AlTa2O6 (space group P42/mnm) (gap: HSE06, wavelength: 589, thickness: 500) was studied in r²SCAN with independent particles and HSE06's gap, at long wavelengths, where its long-wavelength refractive index (IPA) equals 2.409 and its IPA birefringence Δn(0) in the static limit equals 0.601.
NaNbO3 (space group R-3c) was studied in B3LYP, where its average volume per atom equals 12.0 Å3/atom. As measured, NaNbO3 (Pbcm) has a volume of 11.92 Å³/atom (diffraction).
Within TASK, GaAl2N3 (space group Cm) is found to have a computed E_g,dir^TASK − E_g,fund^TASK of 0.00 eV.
Within r²SCAN+rVV10, Y6IrSe5 (space group C2/m) is found to have a principal plasma energy ratio ħω_p,mid/ħω_p,max of 0.99, a flat-surface solar absorptance of 63 %, a visible light transmission (VLT) at 10 nm film thickness of 58 %, a negative of the ratio of the real to the imaginary part of the permittivity at 633 nm of 0.00, a reflectivity R(λ = 633 nm) of 33 % and a reflectivity difference ΔR between polarisations at λ = 633 nm of 11 points.
CuCdVO4 (space group Cmcm) was studied in DFT-HSE06, where its ω_max(Γ) in HSE06 without LO-TO splitting equals 875 1/cm, its integrated molar absorption coefficient of the strongest IR line at the HSE06 level equals 1618 km/mol per formula unit, its volume-normalised total infrared band strength at the HSE06 level equals 59.23 km/mol per Å³ and its relative contribution of the most intense peak to the total infrared intensity at the HSE06 level equals 31 %.
Mg3MoO6 (space group R3) was studied in the RPA on the rivals' mixture (on r²SCAN's orbitals), where its RPA energy with respect to decomposition products equals 51 meV/atom.
NiInF6 (space group R-3) was studied in DFT-r2SCAN, where its density ρ equals 4.66 g/cm^3, its energy relative to competing phases equals 41 meV/atom and its cohesion energy equals 3.85 eV per atom.
Zn2AuF5 (space group Cmcm) (gap: own, wavelength: 589, thickness: 500) was studied in r²SCAN with independent particles and r²SCAN0's gap, at long wavelengths, where its long-wavelength refractive index (IPA) equals 1.63 and its IPA birefringence Δn(0) in the static limit equals 0.007.
The (10-11) surface of SrGe2 (space group P-3m1) was studied in r²SCAN+rVV10, where its electron work function equals 3.45 eV.
Within DFT-r2SCAN, Sr2CuFeO3S (space group P4/nmm) is found to have a magnetic moment of 0.00 μB per atom.
CaTa4O10 (space group P1) was studied in DFT-r2SCAN, where its r2SCAN-BTE κ_l ∥ a at 300 K equals 4.78 W m-1 K-1, its κ_L along b at 300 K (r2SCAN, phonon BTE) equals 4.61 W m-1 K-1, its κ_L,c(300 K) from DFT (r2SCAN) + phonon BTE equals 4.41 W m-1 K-1, its cutoff MFP giving half of the total lattice thermal conductivity at 300 K by the BTE with the r2SCAN meta-GGA equals 40.6 nm, its average LTC at 300 K excluding isotope scattering, from r2SCAN Boltzmann transport calculations equals 4.48 W m-1 K-1 and its fractional four-phonon contribution to the inverse lifetime of heat-carrying phonons at 300 K from Boltzmann transport theory at the r2SCAN level equals 7.7 %.
Within r²SCAN+rVV10 with the gap of HSE06, with independent particles, LiSnP (space group P63mc) is found to have an imaginary refractive index k of the film at 193 nm of 2.56 and a real part of the film's complex refractive index at 193 nm of 1.05.
Within DFT-r2SCAN, Ti2Ge3Si (space group Pmma) is found to have a ΔE_f of -0.43 eV per atom.
Within DFT-HSE06, Ag2HgSe2 (space group C2/m) is found to have a computed minimum direct energy gap of 1.83 eV.
Na2GeS3 (space group P21/c) was studied in DFT-r2SCAN, where its average volume per atom equals 23.4 Å3/atom.
Within DFT-r2SCAN, BeHfTe (space group Cmcm) is found to have a density ρ of 8.41 g/cm^3, an energy relative to competing phases of -35 meV/atom, a cohesion energy of 4.80 eV per atom and a total DOS at the Fermi energy of 0.23 per eV per atom.
Within DFT-r2SCAN, Sm3GaO6 (space group Cmc21) is found to have a maximum zone-center phonon frequency without the nonanalytic correction of 661 1/cm, a Raman scattering efficiency of the strongest peak in the 120–400 cm⁻¹ range of 17.2 10⁻⁹ per cm and steradian, an area of the most intense Raman band in the 120–400 cm⁻¹ range as a percentage of the full-spectrum area of 5 % and a Raman efficiency summed over all non-longitudinal modes between 120 and 400 cm⁻¹ of 166.4 10⁻⁹ per cm and steradian.
orthorhombic NdGaO3 was studied in HSE06, on the structure from r²SCAN, where its HSE06 electronic dielectric constant equals 4.24. In the lab, it shows an electronic permittivity of 4.26 (along c, polarized infrared reflectance).
Within r²SCAN+D4, Sb4Te3Se3 (space group R3m) is found to have a density ρ of 6.07 g/cm^3 and an energy relative to competing phases of 5 meV/atom.
CaO (temperature: 600) was studied in Boltzmann equation in PET-MAD, on a structure that the potential relaxed and DFT didn't, where its off-diagonal share of the lattice thermal conductivity at 600 K in an MLIP-based BTE calculation equals 1.97 %, its relative weight of the four-phonon channel in the scattering of phonons that carry heat, from MLIP-based Boltzmann transport at 600 K equals 18.6 %, its MFP below which phonons contribute 50% of κ_lat at 600 K (ML potential, BTE) equals 12.5 nm, its lattice thermal conductivity κ_a at 600 K (Boltzmann transport, ML potential) equals 11.66 W m-1 K-1, its phononic thermal conductivity κ_ph parallel to the crystallographic b axis at 600 K from the BTE with a machine learning potential (MLP) equals 11.66 W m-1 K-1 and its lattice thermal conductivity along [001] at 600 K obtained by solving the BTE with MLIP force constants equals 11.66 W m-1 K-1.
Within r²SCAN, from the optical spectrum, Y3Hf2N4 (space group P-3m1) is found to have an intraband plasma frequency of 2.90 eV.
Within DFT-r2SCAN, the (311) surface of Ho2Al2Ge3 (space group C2/m) is found to have a surface energy per unit area of 0.90 J m⁻².
Within r²SCAN+rVV10, Rb3V5O14 (space group P31m) is found to have a density ρ of 3.65 g/cm^3, an energy relative to competing phases of -10 meV/atom and a cohesion energy of 5.63 eV per atom.
Ag2In2TeSe3 (space group C2) was studied in DFT-HSE06, where its computed minimum direct energy gap equals 0.93 eV.
Within DFT-r2SCAN, WNiB2 (space group Amm2) is found to have an ω_log (r2SCAN) of 27.8 meV, a clean-limit London penetration depth (r2SCAN) of 68 nm, an intrinsic coherence length ξ_0 from r²SCAN of 65 nm, a Fermi-surface variation of the superconducting energy gap Δ calculated with r2SCAN of 85 %, a twice the first moment of the Eliashberg function α²F(ω) in r2SCAN of 1128 meV² and a thermodynamic critical magnetic field at 0 K of 58 mT.
Within DFT-r2SCAN, SrNi3Ga2 (space group Cmmm) (spin-orbit: if heavy) is found to have an ω_log (r2SCAN, with any SOC correction) of 14.1 meV, a clean-limit λ_L (r2SCAN, SOC-corrected where applicable) of 49 nm, a r2SCAN superconducting coherence length in the clean limit, including any spin-orbit correction of 688 nm and a λ_ep⟨(ħω)²⟩ in r²SCAN, including any correction for spin–orbit coupling of 116 meV².
Ho2Ir2Zn (space group Immm) was studied in DFT-r2SCAN, where its density ρ equals 13.23 g/cm^3, its energy relative to competing phases equals -40 meV/atom and its total DOS at the Fermi energy equals 0.45 per eV per atom.
Within DFT-r2SCAN, Fe4Zn9 (space group I-43m) is found to have a ΔE_f of -0.03 eV per atom.
Nb2Ru3Zn (space group Cmmm) was studied in DFT-r2SCAN, where its current spin polarisation (positive for majority spin) equals 0.00 %, its minimum plasma energy ħω_p over all directions equals 2.64 eV, its largest principal plasma frequency equals 3.72 eV, its ρλ equals 25.6 10⁻¹⁶ Ω m², its resistivity times electron mean free path along the axis where the product is smallest equals 18.6 10⁻¹⁶ Ω m² and its ρ × λ (worst-case axis) equals 39.5 10⁻¹⁶ Ω m².
The (010) surface plane of low-temperature Mn4Al11 was studied in DFT-r2SCAN, where its electron work function equals 4.32 eV.
Within spin-polarised G0W0@r²SCAN, orthorhombic YCrO3 (start: r²SCAN) is found to have a r²SCAN-based G₀W₀ offset of the lowest unoccupied d level above the conduction band edge of 0.00 eV.
Ba3MoO6 (space group P21/c) was studied in a calculation of effective masses (r²SCAN on HSE06's structure, without spin-orbit coupling), where its separation ΔE between the top valence band and the next lower band at the hole band edge equals 0.04 eV.